According to revTPSS, B₂InMnV in C2/m, #12 has a density of states within about 0.4 eV of the Fermi level of 0.607 states/eV per atom, a spin polarisation near the Fermi level of 4.83 % and a largest spin moment on one atom of 0.462 μB.

According to PBE+D3(BJ), V_Se⁰ (site 1 of 2) in Hf₂SSeTe₂ in Cm, #8 (simulation box of 24 atoms) has a density of states within about 0.4 eV of the Fermi level of 0.355 states/eV per atom.

According to PBE+D3(BJ), Cl_Se (site 3 of 3) in ordered SnS₁.₂₅Se₀.₇₅ in Pm, #6 (1 in every 6 substituted) has a calculated widest gap near the Fermi level of 0.619 eV and a calculated gap between filled and empty levels of 0.000 eV. As measured, undoped SnS1.25Se0.75 (alloy, P-3m1) has an optical gap of 1.71 eV (300 K, piezoreflectance).

At the GGA-PBE level, V_Ga⁰ in β-AlGaO₃ in C2/m, #12 (30 atoms per supercell, pure elements as reference) shows a formation energy of 9.3 eV.

At the LDA level, the (100) surface of InScO3 in C2/m (23.0 Å film) shows an ionization potential of 6.5 eV.

At the GGA-PBE level, rock salt HfN (001) (9.1 Å slab) shows a work function of 2.3 eV. Measurements on HfN (Fm-3m) find a work function of 3.7 eV.

According to GGA-PBE, Cuᵢ⁰ in AlAs₃Ga₂ in Cm, #8 (-1.6% biaxial strain in the (101̄0) plane (cubic {211}), 24-atom supercell) has a largest shift of a host atom of 0.141 Å.

At the GGA-PBE level, a free-standing 2D crystal of BiSSb₃Se₂Te₃ (remark: doubtful) shows an ionization potential of 4.9 eV.

According to PBE+D3(BJ), a free-standing 2D crystal of BiSSbTe₂ in R3m, #160 (1 layer thick) has a mean distance to the nearest neighbour of 2.925 Å, a height between the outermost atoms of 7.253 Å and a lattice constant a of 4.168 Å.

At the rev-vdW-DF2 level, a neutral W-on-Ta antisite in TaWS2Se2 in P3m1 (24-atom cell) (remark: doubtful) shows a density of states within about 0.4 eV of the Fermi level of 0.292 states/eV per atom.

According to LDA, C₄NbWZr₂ in P1̄, #2 has a calculated band gap of 0.0 eV.

According to GGA-PBE, a neutral N vacancy (next to 1 Al and 3 Ga) in GaAl2N3 in P3m1 (24-atom cell) (remark: doubtful) has a net spin moment of the cell of 0.112 μB and a largest spin moment on one atom of 0.015 μB.

At the GGA-PBEsol level, Al₃As₂Ga₃P₄ in Cm, #8 shows a mean distance from As to its 4 nearest neighbours of 2.431 Å and a mean distance from P to its 4 nearest neighbours of 2.375 Å.

At the PW91 level, AlInO₃ in Cm, #8 shows a volume of 12 Å³/atom.

At the LDA level, Fe_Bi⁰ in rhombohedral BiFeO₃ (simulation box of 30 atoms) shows a net spin moment of the cell of 5 μB and a largest spin moment on one atom of 4.041 μB.

At the rev-vdW-DF2 level, Ta_Mo in MoNbSe₂Te₂ in P6̄m2, #187 (1 in every 4 substituted) (remark: doubtful) shows a density of states within about 0.4 eV of the Fermi level of 0.595 states/eV per atom.